With r²SCAN, we obtain for CuS8Sc4Y (No. 160) a no of 2.664 and a refractive index for light polarized along the c axis of 2.648. With r²SCAN, we obtain for Zn3BeS4 (R3m) a no of 2.296 and a refractive index for light polarized along the c axis of 2.313. With r²SCAN, we obtain for Ba2MgBiSb (Cmc21) a refractive index for light polarized along the a axis of 3.116, a refractive index for light polarized along the b axis of 3.013 and a refractive index for light polarized along the c axis of 3.051. With r²SCAN and r²SCAN+rVV10, we obtain for Ba2BiOSbSr2 (No. 107) a no of 2.908 and a refractive index for light polarized along the c axis of 2.686. Calculations on Bi6Ca4O13 (No. 38) with r²SCAN yield a refractive index for light polarized along the a axis of 2.369, a refractive index for light polarized along the b axis of 2.160 and a refractive index for light polarized along the c axis of 2.163. With r²SCAN, we obtain for Al2GeLa2S8 (No. 36) a refractive index for light polarized along the a axis of 2.447, a refractive index for light polarized along the b axis of 2.466 and a refractive index for light polarized along the c axis of 2.393. With r²SCAN, we obtain for orthorhombic La2O7Ti2 (No. 36) a refractive index for light polarized along the a axis of 2.317, a refractive index for light polarized along the b axis of 2.216 and a refractive index for light polarized along the c axis of 2.274. With r²SCAN, we obtain for Ag2BaSe4Si (No. 23) a refractive index for light polarized along the a axis of 2.672, a refractive index for light polarized along the b axis of 2.584 and a refractive index for light polarized along the c axis of 2.452. With r²SCAN and r²SCAN+rVV10, we obtain for Ag4Se4Zr (No. 121) a no of 2.650 and a refractive index for light polarized along the c axis of 2.606. With r²SCAN, we obtain for Sr2C3 (Fdd2) a refractive index for light polarized along the a axis of 2.731, a refractive index for light polarized along the b axis of 2.446 and a refractive index for light polarized along the c axis of 2.215. With r²SCAN and r²SCAN+rVV10, we obtain for ordered MgTe0.25Se0.5S0.25 (No. 115) a no of 2.093 and a refractive index for light polarized along the c axis of 2.094. Calculations on Nd2WO6 (P212121) with r²SCAN yield a refractive index for light polarized along the a axis of 2.109, a refractive index for light polarized along the b axis of 2.075 and a refractive index for light polarized along the c axis of 2.080. Experimentally, CdGa2Te4 (I-4) has a refractive index of 3 (spectroscopic ellipsometry). With r²SCAN and r²SCAN+rVV10, we obtain for defect chalcopyrite CdGa2Te4 a no of 2.940 and a refractive index for light polarized along the c axis of 2.966. Calculations on RbNaMgP2O7 (Cmc21) with r²SCAN yield a refractive index for light polarized along the a axis of 1.485, a refractive index for light polarized along the b axis of 1.480 and a refractive index for light polarized along the c axis of 1.467. Measurements on CSi (moissanite, P63mc) find a refractive index of 2.654 (single crystal, at 755 nm, along c). Measurements on CSi (phase not stated) find a refractive index of 2.68 (at 496 nm, in the basal plane). Calculations on 19H-CSi with r²SCAN yield a no of 2.557 and a refractive index for light polarized along the c axis of 2.601. With r²SCAN, we obtain for La2Mo2O9 (No. 1) an index of refraction (polarization at polar angle 69° from z, azimuth 83° from x) of 2.024, an index of refraction (polarization at polar angle 22° from z, azimuth −120° from x) of 2.110 and an index of refraction (polarization at polar angle 82° from z, azimuth −10° from x) of 2.134. Calculations on Ba5OSe4 (No. 79) with r²SCAN yield a no of 2.168 and a refractive index for light polarized along the c axis of 2.173. With r²SCAN, we obtain for Ag2Cs2Te4Zr (No. 21) a refractive index for light polarized along the a axis of 2.446, a refractive index for light polarized along the b axis of 2.286 and a refractive index for light polarized along the c axis of 2.421. With r²SCAN, we obtain for Ag2AsCuO4 (No. 1) an index of refraction (polarization at polar angle 28° from z, azimuth −83° from x) of 2.424, an index of refraction (polarization at polar angle 76° from z, azimuth 34° from x) of 2.493 and an index of refraction (polarization at polar angle 66° from z, azimuth 130° from x) of 2.598. Calculations on MgCdTe2 (R3m) with r²SCAN and r²SCAN+rVV10 yield a no of 2.473 and a refractive index for light polarized along the c axis of 2.451. Calculations on O14Sr5W3 (No. 9) with r²SCAN yield a refractive index for light polarized along the c axis of 2.014, a refractive index for light polarized along the a axis of 2.023 and a refractive index for light polarized along the b axis of 2.037. With r²SCAN, we obtain for ordered ZnSe0.5S0.5 (No. 160) a no of 2.433 and a refractive index for light polarized along the c axis of 2.428. Calculations on BaGa2Se6Si (No. 1) with r²SCAN and r²SCAN+rVV10 yield an index of refraction (polarization at polar angle 52° from z, azimuth −163° from x) of 2.463, an index of refraction (polarization at polar angle 61° from z, azimuth −47° from x) of 2.468 and an index of refraction (polarization at polar angle 51° from z, azimuth 69° from x) of 2.554. With r²SCAN, we obtain for Cl4H2O2Rb2Se (No. 36) a refractive index for light polarized along the a axis of 1.797, a refractive index for light polarized along the b axis of 1.806 and a refractive index for light polarized along the c axis of 1.583.